DFT results

## Ni2Au7 [P-31m]
SevenNet-l3i5 (machine-learned potential) results
volume: 17.0 Å³ per atom

## rock-salt sodium fluoride [Fm-3m], biaxially strained by +1.6% in the (001) plane
SevenNet-l3i5 (machine-learned potential) results
volume: 13.3 Å³ per atom
observed: unstrained NaF (Fm-3m): volume 12.44 Å³/atom (303 K, diffraction)

## Co7V [P-6m2]
DFT-PBEsol results
remark: doubtful
volume: 10.5 Å³ per atom

## CdSbSe2Cl [C2/m], at the lattice parameters of CdSbS2Cl
DFT-HSE06 results
theoretical smallest direct gap: 2.092 eV
shear modulus (Hill average): 19.45 GPa
Young's modulus (Hill average): 50.96 GPa
Poisson's ratio (Hill average): 0.310
longitudinal speed of sound in a polycrystal: 3.505 km/s
transverse speed of sound in a polycrystal: 1.838 km/s

## C22H14N2O2S [C2/c], biaxially strained by -0.8% in the (100) plane
rVV10 results
energy relative to the unstrained cell: 0.121 meV/atom
mean in-plane stress, positive in tension: -0.186 GPa

## rock-salt vanadium mononitride [Fm-3m], under an applied pressure of 16 GPa
DFT-r2SCAN results
lattice constant a: 4.047 Å
density: 6.509 g/cm³
mean distance to the nearest neighbour: 2.023 Å
shortest distance from N to its first shell of neighbours: 2.023 Å
longest distance from N to its first shell of neighbours: 2.023 Å
change in volume: -4.267 %
observed: VN (B1 rock-salt, Fm-3m) at ambient pressure: density 6.04 g/cm³ (directly measured, not X-ray); VN (fcc, Fm-3m) at ambient pressure: a = 4.137 Å

## TaNbCo2Si4 [P-4m2], on the lattice of TaNbCo2Al4
DFT-PBEsol results
density of states within about 0.2 eV of the Fermi level: 0.832 states/eV per atom

## Bi2ZnNb6 [P-62m]
PET-MAD-S 1.6 (machine-learned potential) results
shear modulus (Hill average): 49.49 GPa
Young's modulus (Hill average): 131.7 GPa
elastic constant C11: 191.2 GPa
elastic constant C12: 108.5 GPa
elastic constant C13: 95.46 GPa
elastic constant C33: 185.6 GPa

## TiTaNiGe5 [P4/mmm]
SevenNet-0 (machine-learned potential) results
formation energy: -0.12 eV per atom

## HfSi4C4Sn [Cm]
r2SCAN+rVV10 results
theoretical band gap: 0.00 eV

## AgK2F3 [P-3m1]
PET-MAD-S 1.6+D3(BJ) (machine-learned potential) results
bulk modulus: 47 GPa

## CdLi4N2 [C2/m], biaxially strained by -1.2% in the (0001) plane
DFT (LDA) results
volume: 10.4 Å³ per atom

## cesium hexafluoroosmate(V) [R-3m], uniaxially strained by +1% along [1-100], zero transverse strain
DD-RSH-CAM results
largest spin moment on one atom: 2.560 μB

## C6H16O4P2 [P-1], under an applied pressure of 2 GPa
r2SCAN+D3(BJ) results
volume: 7.8 Å³ per atom
observed: C6H16O4P2 (P-1) at ambient pressure: volume 9.21 Å³/atom (294 K, diffraction)

## AlNi2PtSc4 [R-3m]
DFT-r2SCAN results
density of states within about 0.2 eV of the Fermi level: 0.614 states/eV per atom
shear modulus (Hill average): 41.03 GPa
Young's modulus (Hill average): 109.6 GPa
elastic constant C11: 172.0 GPa
elastic constant C12: 91.04 GPa
elastic constant C13: 77.09 GPa

## β-germanium monotelluride
TASK results
median energy of the optical transitions: 1.267 eV

## purple plague (AuAl2) [Fm-3m], +1% biaxial strain in the (111) plane
HSEsol results
density of states within about 0.2 eV of the Fermi level: 0.261 states/eV per atom
mean Fermi velocity: 12.57 10⁵ m/s

## Al4GaInSe6 [Cm], +1.12% [010]/[001] shear strain
SCAN+rVV10 results
hole mass (harmonic mean over directions): 1.344 m_e

## Sn4Pd [Ccce], uniaxial strain ∥ [100]: +1%
DFT-PBEsol results
remark: doubtful
density of states within about 0.2 eV of the Fermi level: 0.406 states/eV per atom

## stannite-type InMn2CuSe4, uniaxial strain ∥ [110]: +1%
LC-ωPBE results
net magnetic moment: 0.00 μB per atom

## Ga2Fe5Cr [I4/mmm]
DFT-PBEsol results
elastic constant C13: 190.1 GPa
elastic constant C33: 289.7 GPa
elastic constant C44: 136.7 GPa
largest spin moment on one atom: 2.314 μB
Poisson's ratio (Hill average): 0.315
longitudinal speed of sound in a polycrystal: 6.290 km/s

## SiCP2 [P2_1]
PET-OMat-S (machine-learned potential) results
volume: 14.5 Å³ per atom

## PtZrSi [P-62m]
LAK results
formation energy: -1.14 eV per atom

## IrBa3O6 [C2/m], (010) biaxial strain, ε∥ = +2.4%, ε⊥ = 0
DFT-HSE06 results
mean in-plane stress, positive in tension: 4.490 GPa